First-principles data

In2 N4 Sc1 Y1 [No. 6], biaxial ε_∥ = +3%, (001) plane by r²SCAN -> m_h* (harmonic average over directions) 0.707 m_0, avg. in-plane stress (+ = tension) 11.10 GPa
TiNi2Al [Fm-3m] by LDA (remark: without LO-TO splitting) -> highest Γ-point phonon frequency 336 cm^-1
Mg1 O6 Sr2 Te1 [No. 123] by LDA -> atomic volume 12.5 Å3/atom
Hf1 Nb1 O8 Ti2 [No. 35], under an applied pressure of 10 GPa by GGA-PBEsol (remark: doubtful) -> mean density of states in a window of roughly ±0.4 eV centred on E_F 0.348 states/eV per atom, electron spin polarization in an energy window around E_F 26.74 %
LiAgTa2O6 [R32] by GGA-PBEsol -> m_h* (harmonic average over directions) 1.864 m_0
beta-Li3N [P63/mmc], +1.5% biaxial strain in the (10-10) plane by LDA -> atomic volume 8.2 Å3/atom [lab value: unstrained Li3N (P6/mmm): volume 11.36 Å³/atom (diffraction)]
O3 Pb1 Zr1 [No. 62] by rSCAN -> theoretical energy gap 3.12 eV
Hf1 S2 Se2 W1 [No. 6] by r2SCAN+D3(BJ) -> atomic volume 21.2 Å3/atom
Sb2SSeI2, sheet by PBEsol+D3(BJ) -> VBM depth below vacuum 5.85 eV
Mo4 S1 Se7 [No. 156], biaxial ε_∥ = -1.6%, (0001) plane by optB88-vdW -> CBM effective mass 0.54 m_0
Au3Bi [Fm-3m] by r²SCAN -> atomic volume 20.6 Å3/atom
CoPt [Pm-3m] by WC -> magnetic moment 1.15 μB per atom [lab value: CoPt (tetragonal, P4/mmm): saturation moment per atom 1.18 μB (low temperature)]